1. HfTiSb [P4/nmm]: PET-MAD-S 1.6 (machine-learned potential) lowest optical phonon at the zone centre (negative if imaginary) 55.37 cm⁻¹
2. SrMg [Pm-3m]: PBEsol electron-phonon coupling constant λ 0.307, electrons' mean free path at 300 K 8.248 nm
3. tetragonal Hf2WAg [P4/mmm]: PBEsol (remark: without LO-TO splitting) highest zone-center phonon frequency 169 cm⁻¹
4. orthorhombic Ta4WMoPt2 [Amm2]: r2SCAN formation energy -0.34 eV per atom
5. CuAu-ordered InGaP2 [P-4m2], ε_[001] = +1%, uniaxial: r2SCAN energy relative to the unstrained cell 0.544 meV/atom, uniaxial stress, positive in tension 0.809 GPa
6. trigonal Hf2CN4 [P-3m1]: HLE17 mean electron effective mass 0.89 electron masses
7. hexagonal W2GeC [P63/mmc]: r2SCAN density of states within about 0.2 eV of the Fermi level 0.460 states/eV per atom
8. trigonal ZrSn2S4Se2 [P3m1], ε_[11-20] = +1.5%, uniaxial: r2SCAN theoretical smallest direct gap 1.504 eV
9. monoclinic MgAgAl4 [C2/m], (001) biaxial strain, ε = +2.4%: HSE06 volume 17.9 Å³ per atom
10. triclinic InGaBi2O8 [P-1]: SG4 volume 12.8 Å³ per atom
11. trigonal Zr3HfAl8 [P3m1]: MACE-MPA-0 (machine-learned potential) elastic constant C44 78.76 GPa, Poisson's ratio (Hill average) 0.253, longitudinal speed of sound in a polycrystal 6.907 km/s, transverse speed of sound in a polycrystal 3.971 km/s, elastic Debye temperature 504.5 K
12. orthorhombic Ba3SrBi2O [Immm]: PBEsol+D3 hole mass (harmonic mean over directions) 0.150 m_e, shear modulus (Hill average) 21.59 GPa, Young's modulus (Hill average) 54.87 GPa, highest zone-centre vibration of the computed cell 266.4 cm⁻¹, Poisson's ratio (Hill average) 0.271, longitudinal speed of sound in a polycrystal 3.245 km/s
13. tetragonal Ti2Co [I4/mmm], at 8 gigapascals: OFR2 volume 13.3 Å³ per atom [observed: Ti2Co (Fd-3m) at ambient pressure: volume 12.70 Å³/atom (diffraction)]
14. BaSrLa4Cd2O10 [I422]: TASK mean electron effective mass 1.00 electron masses
15. hexagonal Mg4Te3Se [P63mc]: PBEsol formation energy -0.91 eV per atom
16. rhombohedral Ga5AlP2As4 [R3]: DD-r²SCANH theoretical smallest direct gap 1.786 eV
17. orthorhombic NbMo5 [Cmmm]: OFR2 density of states within about 0.2 eV of the Fermi level 0.524 states/eV per atom
18. tetragonal Mg2PbGeAs4 [I-4]: WC theoretical smallest direct gap 0.186 eV
19. tetragonal Cd2OSe [I-42d]: HSE06 theoretical band gap 0.83 eV
20. monoclinic CdAu2F8 [C2/m]: r²SCAN+rVV10+SOC (remark: doubtful) mean electron effective mass 1.49 electron masses
21. MgCd7SSe7 [P3m1]: PBEsol lowest optical phonon at the zone centre (negative if imaginary) 17.17 cm⁻¹
22. Ti2TaGe [Fm-3m]: rVV10 density of states within about 0.2 eV of the Fermi level 0.750 states/eV per atom, mean Fermi velocity 3.349 10⁵ m/s
23. tetragonal HfTiN2O [I4mm]: PBEsol elastic constant C33 269.4 GPa, elastic constant C44 22.30 GPa, Poisson's ratio (Hill average) 0.383, longitudinal speed of sound in a polycrystal 6.269 km/s, transverse speed of sound in a polycrystal 2.731 km/s, elastic Debye temperature 368.5 K
24. Ba4O3 [P-43m], +3.6% biaxial strain in the (111) plane: r2SCAN lowest optical phonon at the zone centre (negative if imaginary) 74.55 cm⁻¹
25. Cd2HgCu2S5 [R3m]: PBEsol (remark: without LO-TO splitting) highest zone-center phonon frequency 312 cm⁻¹
26. tetragonal Cu2HgI4 (cuprous mercuric iodide) [P-42m]: PBEsol bulk modulus 23 GPa
27. CsKLi2Te2 [P-3m1]: PET-OMAD-S (machine-learned potential) volume 32.1 Å³ per atom
28. rhombohedral SbN9 [R-3], at 2 gigapascals: PET-OMat-S+D3(BJ) (machine-learned potential) (remark: without LO-TO splitting) highest zone-center phonon frequency 2268 cm⁻¹
29. hexagonal TiNbCAs [P-6m2]: PET-OMat-S (machine-learned potential) elastic constant C44 158.9 GPa, Poisson's ratio (Hill average) 0.245, longitudinal speed of sound in a polycrystal 6.966 km/s, transverse speed of sound in a polycrystal 4.046 km/s, elastic Debye temperature 555.7 K
30. tetragonal HfV3P2 [I4mm]: LAK (remark: doubtful: it includes the strain energy of another functional's geometry) formation energy -0.87 eV per atom
31. NaYRuH6 [F-43m]: TM volume 9.2 Å³ per atom
32. monoclinic LuInF4 [C2/c]: PET-MAD-S 1.6 (machine-learned potential) volume 17.9 Å³ per atom